1. hexagonal Y2O3 (space group P-3m1, No. 164), Nb_{Y} center, sublattice concentration 1/18: HSE06 hybrid DFT calculated largest gap near EF 3.074 eV, calculated energy gap between occupied and unoccupied states 2.374 eV, total spin magnetic moment of the cell 2 μ_B, largest local magnetic moment (spin contribution) 1.491 μ_B [measured: undoped Y2O3 (bixbyite, Ia-3): band gap 5.5 eV]